1. Bi3Na7O10 (C2/m): r2SCAN+D3 total magnetic moment per atom 0.00 μB/atom
2. tetragonal CaSi2: r2SCAN atomic volume 20.5 Å^3/atom; vs lab value: CaSi2 (P-3m1): volume 22.25 Å³/atom (diffraction)